Computed values

TiN (P6$_3$/mmc) was studied in r2SCAN, where its density of states within about 0.2 eV of the Fermi level equals 0.485 states/eV per atom, its mean Fermi velocity equals 4.907 10⁵ m/s, its shear modulus (Hill average) equals 105.7 GPa, its Young's modulus (Hill average) equals 276.1 GPa, its energy relative to the rocksalt structure equals 111.8 meV/atom and its Poisson's ratio (Hill average) equals 0.306. In experiments on TiN (Fm-3m), the shear modulus is 173 GPa (Brillouin scattering), the Young's modulus is 450 GPa (298 K) and the Poisson's ratio is 0.22 (ceramic).
TeO$_2$ (P2$_1$2$_1$2$_1$) was studied in PBEsol (remark: without LO-TO splitting), where its highest zone-center phonon equals 776 cm⁻¹. When TeO2 (P41212) is measured, the highest zone-centre phonon is 786 cm⁻¹ (at 85 K, by Raman scattering, on a single crystal).